At the r²SCAN level, CaCu2Ga2 [I4/mmm, no. 139] shows a theoretical density of 5.78 g/cm3, a formation energy with respect to competing phases of 28 meV per atom, a crystal binding energy relative to isolated atoms of 3.44 eV/atom and a D(EF) of 0.45 per eV per atom.
According to r²SCANh, NaAu3O4 [P21/c, no. 14] has a volume per atom of 14 Å^3/atom.
At the HSE06+D3 level, CuSbS2 [Pnma, no. 62] shows a volume per atom of 20 Å^3/atom. As measured, it has a volume of 20.70 Å³/atom (diffraction).
According to r²SCAN, Ni2Co3O8 [C2/m, no. 12] (remark: only rough, in a semimetal) has an Ep,mid/Ep,max of the three principal plasma energies of 0.70.
According to r²SCAN+rVV10, SrSc2Te4 [Pnma, no. 62] has a formation enthalpy of -1.6 eV/atom.
According to Meep, on r²SCAN with the gap of HSE06, Bi4Ta2O11 [P-1, no. 2] has a flat-lens zone efficiency at λ = 532 nm of 52.7 %.
According to r²SCAN, KSrNb2O6 [P4/mmm, no. 123] has a volume per atom of 13 Å^3/atom.
According to Boltzmann equation in the hybrid HSE06, CaGe2O5 [Pbam] has a κC/(κP + κC) at room temperature (phonon BTE, HSE06) of 6.26 %, a ratio of maximum to minimum directional lattice thermal conductivity at room temperature from the Boltzmann transport equation with HSE06 of 1.52, a lattice thermal conductivity along the least conductive direction at room temperature (BTE, HSE06) of 7.19 W/mK, a mean relative phonon linewidth at room temperature (BTE, HSE06) of 1.33 % and an orientation-averaged phonon thermal conductivity at room temperature calculated with the HSE06 hybrid functional of 9.66 W/mK.